Calculated properties

Task: estimate the LDA result for ordered MnHg0.5Cd0.5 (Fm-3m, cubic) (+1.2% uniaxial strain along [111]).
Answer: density of states within about 0.2 eV of the Fermi level 0.551 states/eV per atom, mean Fermi velocity 4.529 10⁵ m/s and largest spin moment on one atom 4.117 μB

Q: What does r2SCAN give for LaAsP2 (C2/m, monoclinic) (+1.5% biaxial strain in the (010) plane)?
A: The density of states within about 0.2 eV of the Fermi level is 0.432 states/eV per atom, the energy relative to the unstrained cell is 3.710 meV/atom and the mean in-plane stress, positive in tension is 1.955 GPa.

Q: What does LDA give for a sheet of NbSe2 (niobium(IV) selenide) (+1.5% biaxial strain in its plane)?
A: The density of states within about 0.2 eV of the Fermi level is 0.887 states/eV per atom, the energy relative to the unstrained cell is 5.771 meV/atom and the mean in-plane stress, positive in tension is 1.888 N/m.

Q: What does r2SCAN give for TaTiN2 (P4/mmm, tetragonal) (+2.4% biaxial strain in the (001) plane)?
A: The density of states within about 0.2 eV of the Fermi level is 0.448 states/eV per atom, the mean Fermi velocity is 8.267 10⁵ m/s and the mean in-plane stress, positive in tension is 16.20 GPa.

Task: estimate the LAK result for cubic LaFeO3 (Pm-3m) (at 2 GPa).
Answer: density of states within about 0.2 eV of the Fermi level 0.217 states/eV per atom, spin polarisation near the Fermi level -15.02 % and largest spin moment on one atom 4.090 μB
Measurements on LaFeO3 (orthorhombic perovskite, Pnma) at ambient pressure find an ordered moment of 3.9 μB (for Fe).

Task: estimate the rev-vdW-DF2 result for Pt3Cd3Ga2 (Pmm2, orthorhombic) (+1.6% uniaxial strain along [001], other dimensions held).
Answer: density of states within about 0.2 eV of the Fermi level 0.337 states/eV per atom

Q: What does LDA give for MnNi3Al2 (P4/mmm, tetragonal) (-0.75% uniaxial strain along [100])?
A: The density of states within about 0.2 eV of the Fermi level is 0.568 states/eV per atom, the spin polarisation near the Fermi level is -20.40 % and the largest spin moment on one atom is 3.412 μB.

Q: What does PBEsol give for SrAgNiP2 (I-4m2, tetragonal)?
A: The density of states within about 0.2 eV of the Fermi level is 0.297 states/eV per atom.

Q: What does WC give for Se (elemental selenium) (C2/m, monoclinic) (remark: doubtful)?
A: The density of states within about 0.2 eV of the Fermi level is 0.176 states/eV per atom.

Q: What does LAK give for Lu3Pt2PdBi3 (Imm2, orthorhombic) (remark: doubtful)?
A: The density of states within about 0.2 eV of the Fermi level is 0.021 states/eV per atom.

Task: estimate the PBE result for HfSnSi (Fdd2, orthorhombic) (at 1.5 GPa).
Answer: density of states within about 0.2 eV of the Fermi level 0.340 states/eV per atom

Q: What does MS2 give for SiC (carborundum) (P-6m2, hexagonal)?
A: The density of states within about 0.2 eV of the Fermi level is 0.266 states/eV per atom and the mean Fermi velocity is 11.12 10⁵ m/s.

Task: estimate the r2SCAN result for NiFeSb (F-43m) (remark: not the ground state).
Answer: density of states within about 0.2 eV of the Fermi level 1.181 states/eV per atom, mean Fermi velocity 2.429 10⁵ m/s, spin polarisation near the Fermi level -73.36 % and largest spin moment on one atom 3.292 μB

Task: estimate the r2SCAN result for C15 CaAl2 (Fd-3m) (+3% biaxial strain in the (001) plane).
Answer: density of states within about 0.2 eV of the Fermi level 0.414 states/eV per atom

Q: What does PBEsol give for InAgB2C2 (P-3m1)?
A: The density of states within about 0.2 eV of the Fermi level is 0.178 states/eV per atom.

Q: What does WC give for BaCaNb2O6 (P4/mmm) (remark: doubtful)?
A: The density of states within about 0.2 eV of the Fermi level is 0.245 states/eV per atom.

Q: What does PBE+D3(BJ) give for SbTaP2I2 (P-6m2) (at 1.5 GPa)?
A: The density of states within about 0.2 eV of the Fermi level is 0.414 states/eV per atom.

Task: estimate the LDA result for RuCoNi2Al4 (R-3m, rhombohedral) (+1.6% biaxial strain in the (0001) plane).
Answer: density of states within about 0.2 eV of the Fermi level 0.688 states/eV per atom and largest spin moment on one atom 0.000 μB

Task: estimate the PBE result for VNb3N4 (R-3m, rhombohedral) (at 15 GPa).
Answer: density of states within about 0.2 eV of the Fermi level 0.549 states/eV per atom

Task: estimate the PBE result for WP (tungsten monophosphide) (F-43m, cubic) (at 10 GPa).
Answer: density of states within about 0.2 eV of the Fermi level 1.339 states/eV per atom and enthalpy relative to the WC type structure 1296 meV/atom

Q: What does PBEsol give for CuTa (Cmcm, orthorhombic)?
A: The density of states within about 0.2 eV of the Fermi level is 0.708 states/eV per atom.

Task: estimate the PBEsol result for Si4C (Imma, orthorhombic).
Answer: density of states within about 0.2 eV of the Fermi level 0.137 states/eV per atom

Task: estimate the optB86b-vdW result for ThNi5 (P6/mmm, hexagonal).
Answer: density of states within about 0.2 eV of the Fermi level 1.096 states/eV per atom, spin polarisation near the Fermi level -21.06 % and largest spin moment on one atom 0.220 μB

Task: estimate the TPSS result for AuPbO2 (P63/mmc).
Answer: density of states within about 0.2 eV of the Fermi level 0.358 states/eV per atom